{"formula": "SrCoZr2N4", "sg": "Cmcm", "xc": "DFT-r2SCAN", "net magnetization [μB per atom]": 0.00}
{"formula": "Ca2Ni7P4", "sg": "Pmn21", "xc": "DFT-r2SCAN", "imaginary dielectric function ε2 (interband only) at 0.5 eV": 76, "imaginary dielectric function ε2 (interband only) at 0.75 eV": 47, "imaginary dielectric function ε2 (interband only) at 1 eV": 33, "imaginary dielectric function ε2 (interband only) at 1.25 eV": 26, "imaginary dielectric function ε2 (interband only) at 1.5 eV": 22, "imaginary dielectric function ε2 (interband only) at 2 eV": 15}
{"formula": "BaTeS2O8", "sg": "C2/m", "xc": "DFT-r2SCAN", "average atomic basin volume of barium from Bader analysis [Å3]": 26.1, "average atomic basin volume of tellurium from Bader analysis [Å3]": 24.7, "average atomic basin volume of sulfur from Bader analysis [Å3]": 3.5, "average atomic basin volume of oxygen from Bader analysis [Å3]": 14.9}
{"formula": "Cs4RbNaSb2", "sg": "P-6m2", "xc": "r2SCAN+rVV10", "m*_DOS (electrons) [m_0]": 0.19, "300 K effective density of conduction-band states NC [cm^-3]": 2.1e+18, "gap to the next-higher conduction band [eV]": 1.50, "valence-band hole effective mass [m_0]": 3.3, "valence-band density-of-states effective mass [m_0]": 5.5, "effective DOS Nv (T = 300 K) [cm^-3]": 3.3e+20}
{"formula": "Sc6Si2Te3Se", "sg": "C2/m", "xc": "DFT-r2SCAN", "average atomic basin volume of scandium from Bader analysis [Å3]": 11.9, "average atomic basin volume of silicon from Bader analysis [Å3]": 31.7, "average atomic basin volume of tellurium from Bader analysis [Å3]": 36.9, "average atomic basin volume of selenium from Bader analysis [Å3]": 30.4}
{"formula": "Ni2MnF6", "sg": "P-31m", "xc": "r2SCAN+U", "CBM effective mass [m_0]": 4.60}
{"formula": "V4W5Mo2", "sg": "C2/m", "xc": "DFT-r2SCAN", "closest V–V contact distance [Å]": 2.61, "dNN(V–W) [Å]": 2.66, "dNN(W–Mo) [Å]": 2.67}
{"formula": "strontium zirconate", "sg": "R-3", "xc": "DFT-r2SCAN", "volume per atom [Å^3/atom]": 15.0, "lab value": "SrZrO3 (Pnma): volume 13.79 Å³/atom (diffraction)"}
{"formula": "NiCu5Zn2", "sg": "Pbam", "xc": "DFT-r2SCAN", "average atomic basin volume of nickel from Bader analysis [Å3]": 12.0, "average atomic basin volume of copper from Bader analysis [Å3]": 11.8, "average atomic basin volume of zinc from Bader analysis [Å3]": 11.4}
{"formula": "TlMnRuO6", "sg": "P312", "xc": "DFT-r2SCAN", "m*_DOS (electrons) [m_0]": 2.3, "300 K effective density of conduction-band states NC [cm^-3]": 8.8e+19, "splitting between the lowest CB and the next like-spin CB [eV]": 0.35, "valence-band hole effective mass [m_0]": 4.3, "valence-band density-of-states effective mass [m_0]": 8.5, "effective DOS Nv (T = 300 K) [cm^-3]": 6.3e+20}
{"formula": "alpha-quartz silica", "sg": "P3221", "xc": "GW (G₀W₀@r2SCAN)", "calculated smallest direct band-gap energy Eg,dir [eV]": 10.06, "Z factor at the valence band edge": 0.82, "QP weight at the CBM": 0.88, "lab value": "SiO2 (P42/mnm): optical gap 8.75 eV (single crystal, 290 K, optical absorption threshold)"}
{"formula": "Na3Y3PaSe8", "sg": "R-3m", "xc": "r2SCAN+rVV10", "average atomic basin volume of sodium from Bader analysis [Å3]": 9.6, "average atomic basin volume of yttrium from Bader analysis [Å3]": 15.2, "average atomic basin volume of protactinium from Bader analysis [Å3]": 21.0, "average atomic basin volume of selenium from Bader analysis [Å3]": 38.5}
{"formula": "PbScPuO6", "sg": "P-31c", "xc": "DFT-r2SCAN", "volume per atom [Å^3/atom]": 15.2}
{"formula": "MnRuSn4", "sg": "I4/mcm", "xc": "DFT-r2SCAN", "average Mn Bader charge [e]": 0.59, "average Ru Bader charge [e]": -0.87, "average Sn Bader charge [e]": 0.07}
{"formula": "Hf4CO", "sg": "I41md", "xc": "DFT-r2SCAN", "intraband plasma frequency [eV]": 2.91, "rms Fermi velocity ⟨v_F²⟩^(1/2) [×10⁵ m/s]": 4.29, "product of resistivity and mean free path [×10⁻¹⁶ Ω m²]": 26.9, "ħω_p,min [eV]": 2.52, "largest principal value of ωp [eV]": 3.56, "ρλ along the most favorable axis [×10⁻¹⁶ Ω m²]": 17.7}
{"formula": "BiGa2S4", "sg": "P4/nnc", "xc": "DFT-r2SCAN", "number of electrons in occupied 3p states per S atom": 4.6, "centre of gravity of the occupied S 3p states with respect to the top of the valence band [eV]": -2.18}
{"formula": "B1 magnesium selenide", "xc": "DFT-r2SCAN", "average atomic basin volume of magnesium from Bader analysis [Å3]": 6.1, "average atomic basin volume of selenium from Bader analysis [Å3]": 34.9}
{"formula": "Ca2AgBi", "sg": "P4/mmm", "xc": "r2SCAN+rVV10", "ħω_p (intraband, unscreened) [eV]": 3.29, "smallest eigenvalue of the unscreened plasma frequency tensor [eV]": 2.61, "lowest plasmon frequency [eV]": 11.03, "−ε1/ε2 at 633 nm": 0.13, "solar absorptance αs (opaque) [%]": 47, "luminous transmittance T_lum for a 10 nm thin film [%]": 36}
{"formula": "Y2Ni3IrSi4", "sg": "P-4m2", "xc": "DFT-r2SCAN", "remark": "metallic, and in good metals electrons carry most of the heat", "K/μ": 1.87, "longitudinal sound velocity [km/s]": 6.15, "shear sound velocity [km/s]": 3.44, "average sound velocity [km/s]": 3.83, "T_Debye [K]": 462, "minimum lattice thermal conductivity κ_min [W/m-K]": 1.2}
{"formula": "Sr3TeO4I2", "sg": "Amm2", "xc": "DFT-r2SCAN", "electric field gradient Vzz at Te [×10²¹ V/m²]": -39.3, "asymmetry parameter of the electric field gradient at Te": 0.00, "electric field gradient Vzz at O [×10²¹ V/m²]": 9.87, "asymmetry parameter of the electric field gradient at O": 0.44, "size of the O NMR quadrupolar coupling CQ [MHz]": 6.11, "highest nuclear quadrupole resonance frequency of oxygen [MHz]": 1.77}
{"formula": "Cs3KCd2Sn2", "sg": "Pm", "xc": "DFT-r2SCAN", "ΔEf [eV atom⁻¹]": -0.29}
{"formula": "Ca2Ru3RhSi4", "sg": "P-4m2", "xc": "DFT-r2SCAN", "incompressibility [GPa]": 127}
{"formula": "LaCoSeO6", "sg": "P312", "xc": "r2SCAN+U", "E(VB) − E(VB−1) [eV]": 0.14}
{"formula": "CuPSe", "sg": "Pnma", "xc": "DFT-r2SCAN", "average atomic basin volume of copper from Bader analysis [Å3]": 14.5, "average atomic basin volume of phosphorus from Bader analysis [Å3]": 18.8, "average atomic basin volume of selenium from Bader analysis [Å3]": 24.7}
{"formula": "HgOsBr6", "sg": "C2/c", "xc": "r2SCAN+rVV10 shifted to the HSE06 gap", "calculated absorption onset relative to the band gap [eV]": 0.13, "direct-transition absorption onset at α = 10 × 10⁴ cm⁻¹ [eV]": 2.02, "direct absorption coefficient at 589 nm [per μm]": 26, "maximum theoretical PV efficiency for a 0.5-micrometer-thick absorber (direct absorption only) [%]": 23.1}
{"formula": "Rb2CmF6", "sg": "P-62m", "xc": "DFT-r2SCAN", "average atomic basin volume of rubidium from Bader analysis [Å3]": 23.9, "Bader basin volume averaged over Cm sites [Å3]": 14.4, "average atomic basin volume of fluorine from Bader analysis [Å3]": 14.3}
{"formula": "Ba2YGeTe5", "sg": "Cmc21", "xc": "r2SCAN+rVV10", "intraband plasma frequency [eV]": 1.76, "rms Fermi velocity ⟨v_F²⟩^(1/2) [×10⁵ m/s]": 8.12, "product of resistivity and mean free path [×10⁻¹⁶ Ω m²]": 130, "ħω_p,min [eV]": 0.08, "largest principal value of ωp [eV]": 3.04, "ρλ along the most favorable axis [×10⁻¹⁶ Ω m²]": 43.8}
{"formula": "CeGaSn2Cl8", "sg": "P-1", "xc": "r2SCAN+U shifted to the HSE06 gap", "refractive index n (λ → ∞)": 1.84, "optical permittivity ε_opt": 3.40, "index of refraction at 589 nm": 1.88, "optical birefringence (λ → ∞)": 0.046, "Δn(589 nm)": 0.048, "reciprocal dispersive power": 30}
{"formula": "InTa3Se6", "sg": "P63/mcm", "xc": "r2SCAN+rVV10", "11 component of the elastic stiffness tensor in Voigt notation [GPa]": 140, "12 component of the elastic stiffness tensor in Voigt notation [GPa]": 37.9, "13 component of the elastic stiffness tensor in Voigt notation [GPa]": 5.4, "33 component of the elastic stiffness tensor in Voigt notation [GPa]": 24.3, "44 component of the elastic stiffness tensor in Voigt notation [GPa]": 13.4}
{"formula": "Hf2IrGe2", "sg": "C2/m", "xc": "DFT-r2SCAN", "L* (CIELAB colour)": 76, "a* (CIELAB colour)": -1, "colour coordinate b*": 1, "C* (CIELAB color)": 1}
{"formula": "Pd6GaGe", "sg": "P4/mmm", "xc": "DFT-r2SCAN", "R(450 nm) [%]": 64, "R(550 nm) [%]": 68, "R(633 nm) [%]": 65, "R(650 nm) [%]": 65}
{"formula": "Ba12Zn6Al", "sg": "Im-3", "xc": "DFT-r2SCAN", "ΔEf [eV atom⁻¹]": -0.11}